DFT-PBEsol run on GaAl4PAs4 (Imm2), at 3 GPa (remark: without LO-TO splitting) finished: ω_max(Γ) = 445 1/cm
PET-OMAD-S+D3(BJ) (machine-learned potential) run on MgCd4O5 (I-4) (remark: without LO-TO splitting) finished: ω_max(Γ) = 529 1/cm
DFT-r2SCAN run on Zn3S2Se (R3m) (remark: without LO-TO splitting) finished: ω_max(Γ) = 336 1/cm
DFT-PBEsol run on AlPO3Se (P1) (remark: without LO-TO splitting) finished: ω_max(Γ) = 1052 1/cm
DFT-PBEsol run on Mg2SeTe (I-42d) (remark: without LO-TO splitting) finished: ω_max(Γ) = 301 1/cm
DFT-PBEsol run on scheelite CaWO4, +1.12% shear strain between [110] and [001] (remark: without LO-TO splitting) finished: ω_max(Γ) = 906 1/cm [lab value: unstrained CaWO4 (scheelite, I41/a): highest zone-centre phonon = 912 cm⁻¹ (quoted from earlier observation)]
DFT-r2SCAN run on β-Bi2Ti4O11, +2% biaxial strain in the (001) plane, other dimensions held (remark: without LO-TO splitting) finished: ω_max(Γ) = 870 1/cm
DFT-HSE06 run on Nb6MoW3 (Amm2) (remark: without LO-TO splitting) finished: ω_max(Γ) = 252 1/cm
DFT-r2SCAN run on GaAlO2 (R-3m), +2.4% uniaxial strain along [1-100] (remark: without LO-TO splitting) finished: ω_max(Γ) = 717 1/cm
DFT-PBEsol run on SrIrZn2 (R3m), -4.5% biaxial strain in the (0001) plane (remark: without LO-TO splitting) finished: ω_max(Γ) = 288 1/cm
DFT-HSE06 run on NbB2 (P63/mmc) (remark: without LO-TO splitting) finished: ω_max(Γ) = 893 1/cm
SOGGA run on CaPbScIn (F-43m) (remark: without LO-TO splitting) finished: ω_max(Γ) = 186 1/cm
DFT-PBEsol run on Cd3Al2Te6 (R3) (remark: without LO-TO splitting) finished: ω_max(Γ) = 299 1/cm
DFT-PBEsol run on LaFeF6 (Fm-3m), -0.8% biaxial strain in the (110) plane (remark: without LO-TO splitting) finished: ω_max(Γ) = 602 1/cm
DFT-HSE06 run on MgCd2S2Te (P3m1), at 6 GPa (remark: without LO-TO splitting) finished: ω_max(Γ) = 342 1/cm
PET-OMat-S (machine-learned potential) run on Ta2AuMg (P4/mmm) (remark: without LO-TO splitting) finished: ω_max(Γ) = 255 1/cm
DFT-PBEsol run on CaGa2Se2Te2 (Cccm) (remark: without LO-TO splitting) finished: ω_max(Γ) = 262 1/cm
DFT-HSE06 run on Ta2W5 (R-3m) (remark: without LO-TO splitting) finished: ω_max(Γ) = 211 1/cm
HSE06+D3 run on CdAt2 (R-3m), at 2 GPa (remark: without LO-TO splitting) finished: ω_max(Γ) = 128 1/cm
DFT-r2SCAN run on Hf2ZrS6 (Cm) (remark: without LO-TO splitting) finished: ω_max(Γ) = 407 1/cm
MACE-MPA-0 (machine-learned potential) run on Ga5N3As2 (R3m), at 7.5 GPa (remark: doubtful: it relaxed to a cell whose proportions differ from the given one's by over 8%; without LO-TO splitting) finished: ω_max(Γ) = 632 1/cm
DFT-PBEsol run on 15R-SiC (R3m) (remark: without LO-TO splitting) finished: ω_max(Γ) = 923 1/cm [lab value: highest zone-centre phonon = 965 cm⁻¹ (15R, Raman)]
DFT-PBEsol run on CaCd2Ga2N4 (Cm), on the lattice of CaMg2Ga2N4 (remark: without LO-TO splitting) finished: ω_max(Γ) = 773 1/cm
PET-OMat-S+D3(BJ) (machine-learned potential) run on CsBrF6 (R-3m), +0.75% biaxial strain in the (11-20) plane (remark: without LO-TO splitting) finished: ω_max(Γ) = 537 1/cm [lab value: unstrained CsBrF6 (R-3): highest zone-centre phonon = 562 cm⁻¹ (powder, Raman)]